Calculated properties

According to vdW-DF-cx, Tl2PtSe4 (I4/m) has a formation energy per atom of -0.19 eV/atom.
According to r²SCAN, Zr2ReOs (Fm-3m) has a formation energy per atom of -0.44 eV/atom.
According to r²SCAN, Na3PO2S2 (sodium phosphorodithioate) (Fmm2) has a formation energy per atom of -1.69 eV/atom.
According to r2SCAN+rVV10, InPbF7 (P2_1/c) has a formation energy per atom of -2.41 eV/atom.
Measurements on RhTh (Cmcm) find a formation enthalpy of -232.6 kJ/mol (orthorhombic, 298 K). At the r²SCAN level, CrB-type RhTh shows a formation energy per atom of -1.00 eV/atom.
Experiment gives YSb (Fm-3m) a formation enthalpy of -50 kcal/mol, or -1.08 eV/atom (NaCl type). According to r²SCAN, rock-salt YSb (Fm-3m) has a formation energy per atom of -1.40 eV/atom.
According to HSE06+D3, NaKO (P4/nmm) has a formation energy per atom of -1.30 eV/atom.
According to r²SCAN, Sm2Bi4O9 (P2/m) has a formation energy per atom of -2.09 eV/atom.
At the r2SCAN+rVV10 level, TiHgBi2O6 (R3) shows a formation energy per atom of -1.75 eV/atom.
At the GGA-PBEsol level, SnPt2Sb (P-6m2) shows a formation energy per atom of -0.51 eV/atom.
According to r²SCAN, half-Heusler SnPtHf has a formation energy per atom of -1.08 eV/atom.
At the r²SCAN level, Ti2ScAs3Se6 (P-31m) shows a formation energy per atom of -1.03 eV/atom.
According to r²SCAN, OsThSi (P4/nmm) has a formation energy per atom of -0.74 eV/atom.
According to r2SCAN+rVV10, PtAcSi (P4/nmm) has a formation energy per atom of -0.86 eV/atom.
According to r2SCAN+rVV10, Ca5HO4 (I4/m) has a formation energy per atom of -2.59 eV/atom.
According to r²SCAN, Ti4YLuGe2 (Amm2) has a formation energy per atom of -0.59 eV/atom.
At the r2SCAN+rVV10 level, BiIn2Au3 (Cmcm) shows a formation energy per atom of -0.16 eV/atom.
At the r²SCAN level, Au2Pd2Mg3 (I4/mmm) shows a formation energy per atom of -0.61 eV/atom.
According to GGA-PBE, RbRh2As2 (I4/mmm) has a formation energy per atom of -0.61 eV/atom.
According to r2SCAN+U, TlMnSbO6 (P312) has a formation energy per atom of -1.52 eV/atom.
According to r2SCAN+rVV10, ullmannite-type PdSbSe has a formation energy per atom of -0.45 eV/atom.
When TaS2 (P63/mmc) is measured, the formation enthalpy is -354 kJ/mol, or -1.223 eV/atom (powder, Kubaschewski's thermochemical tables). According to r²SCAN, TaS2 (tantalum disulphide) (P6_3/mmc) (no spin) has a formation energy per atom of -1.19 eV/atom.
At the r²SCAN level, Sn4AuNi2 (R-3m) shows a formation energy per atom of -0.18 eV/atom.
According to r2SCAN+rVV10, SnB2O3F2 (P31m) has a formation energy per atom of -2.57 eV/atom.
At the r²SCAN level, TcLaSi (P4/nmm) shows a formation energy per atom of -0.63 eV/atom.
At the r²SCAN level, WIr2 (C2/m) shows a formation energy per atom of -0.32 eV/atom.
According to r2SCAN+rVV10, alpha-MgLiP has a formation energy per atom of -0.89 eV/atom.
According to HSE, K2CaC2N4 (P-4) has a formation energy per atom of -0.52 eV/atom.
At the r²SCAN level, EuHCl (P4/nmm) shows a formation energy per atom of -1.78 eV/atom.
At the r²SCAN level, SnVRh2 (Fm-3m) shows a formation energy per atom of -0.44 eV/atom.
At the r2SCAN+rVV10 level, AlThSiN (P4/nmm) shows a formation energy per atom of -1.06 eV/atom.
Experimentally, IrK3Cl6 (phase not stated) has a formation enthalpy of -374 kcal/mol (single crystal). According to r²SCAN, IrK3Cl6 (P-31c) has a formation energy per atom of -1.64 eV/atom.